At the DFT (r2SCAN) level, Cu2Ni5O8 (No. 71) shows an average volume per atom of 9.5 Å3/atom. At the PBE0 level, Rb7Mn8F23 (No. 38) shows an average volume per atom of 16.1 Å3/atom. At the DFT (PBE) level, FeV(BO3)2 (No. 148) shows a density of 4.07 g/cm³, an E_compound − E_competing phases of 64 meV/atom, a cohesive energy E_c of 6.21 eV per atom and a D(E_F) of 0.54 per eV per atom. At the DFT (r2SCAN) level, LiNi2B (No. 166) shows an average volume per atom of 10.1 Å3/atom. According to DFT (r2SCAN), Li2FeO2 (No. 166) has a largest local moment of 3.09 μ_B, a μ_0M of 0.00 T, a magnitude of the spin polarization at the Fermi level of 0.0 % and an E(lowest non-FM order) − E(FM) of -4 meV per magnetic atom. At the DFT (r2SCAN) level, SrFe2P2 (No. 139) shows a magnetic moment per atom of 0.00 μB per atom. In experiments on ZrC (Fm-3m), the formation enthalpy is -48.5 kcal/mol (298 K) and the cohesive energy is 1530 kJ/mol (B1). According to the RPA on formation and cohesion (on PBE's orbitals), cubic ZrC has an E_f (RPA) of -1.01 eV per atom and a cohesive energy in the random-phase approximation of 7.45 eV per atom. At the DFT (r2SCAN) level, V6RuSi (No. 200) shows a density of 6.91 g/cm³, a cohesive energy E_c of 5.27 eV per atom and a D(E_F) of 0.76 per eV per atom. As measured, ScSi (Cmcm) has a density of 3.36 g/cm³ (CrB type). According to DFT (PBE), CrB-type ScSi (Cmcm) has a density of 3.34 g/cm³, an E_compound − E_competing phases of -93 meV/atom, a cohesive energy E_c of 5.18 eV per atom and a D(E_F) of 0.53 per eV per atom. According to HSEsol, Rb2CuInBr6 (No. 225) has a magnetic moment per atom of 0.00 μB per atom. At the DFT (r2SCAN) level, Ce2BiN2 (I4/mmm) shows an average volume per atom of 21.7 Å3/atom. At the DFT (r2SCAN) level, Y2PtSn (No. 109) (without spin polarization) shows an average volume per atom of 25.0 Å3/atom. According to DFT (r2SCAN), LiAgV2O6 (No. 5) (without spin polarization) has a density of 3.89 g/cm³ and a cohesive energy E_c of 5.27 eV per atom. According to r²SCAN+rVV10, KNbCl6 (No. 82) has a density of 2.50 g/cm³ and a cohesive energy E_c of 3.73 eV per atom. At the r²SCAN+rVV10 level, Rb2CuInCl6 (Fm-3m) shows a magnetic moment per atom of 0.00 μB per atom. According to DFT (PBE), K2MnF6 (No. 186) has a largest local moment of 2.38 μ_B, a μ_0M of 0.00 T and an E(lowest non-FM order) − E(FM) of 0.0 meV per magnetic atom. At the DFT (r2SCAN) level, KWSbO6 (No. 216) shows an average volume per atom of 12.9 Å3/atom. At the DFT (r2SCAN) level, KTcCuH9 (Amm2) shows a heat of formation of -0.10 eV per atom. At the DFT (r2SCAN) level, Au2HgIn3 (Pn-3m) shows an average volume per atom of 23.6 Å3/atom. At the r²SCAN+U+rVV10 fit to orders level, Rb4Fe3Cl12 (R-3m) shows a Curie-Weiss temperature from energy mapping of -27 K. At the DFT (r2SCAN) level, Pb2OF2 (P42/nmc) shows a magnetic moment per atom of 0.00 μB per atom. Measurements on BaTeO3 (P21/m) find an optical gap of 3.8 eV (from a Tauc plot for direct transitions, at an unstated temperature, by diffuse reflectance, on a powder). According to hybrid DFT (HSE06), BaTeO3 (P21/m) has a calculated bandgap of 3.91 eV. According to r²SCAN+rVV10, Rb3Mg2HgBi3 (Pmmn) has a density of 5.95 g/cm³, an E_compound − E_competing phases of 27 meV/atom and a cohesive energy E_c of 2.12 eV per atom. At the DD-r²SCANH with spin-orbit coupling level, SrPa2O6 (No. 139) shows a DD-r²SCANH E_g(min. direct) − E_g(fundamental) of 0.00 eV. According to DFT (r2SCAN), ScAu2 (No. 139) has an average volume per atom of 18.3 Å3/atom. Experiment gives As2Te3 (C2/m) a volume of 28.35 Å³/atom (300 K, diffraction). According to rev-vdW-DF2, As2Te3 (No. 31) has an average volume per atom of 33.7 Å3/atom. At the DFT (r2SCAN) level, CsB2F7 (No. 5) shows a magnetic moment per atom of 0.00 μB per atom. According to r²SCAN+rVV10, ordered SrSe0.5S0.5 (No. 141) has an average volume per atom of 28.8 Å3/atom. According to hybrid DFT (HSE06), CuAlSnSe4 (No. 82) has a calculated smallest direct gap of 1.59 eV. According to DFT (r2SCAN), RbNaCrO4 (No. 82) has a calculated smallest direct gap of 3.36 eV. At the r²SCAN+rVV10 level, ZrCuSiAs-type LaZnAsO shows a heat of formation of -2.11 eV per atom. According to r²SCAN+U, Co2MnWO6 (No. 146) has a density of 6.85 g/cm³.